Calculated properties

Formula	Space group	System	Method	Volume [Å³/atom]	observed
Ta2TiVC4	P2/m, no. 10	(001) plane strained biaxially by +1%	PBEsol	10	-
LiOH	R3m	-3% uniaxial strain along [0001]	SevenNet-l3i5 (machine-learned potential)	8	unstrained LiOH (P4/nmm): volume 9.08 Å³/atom (diffraction)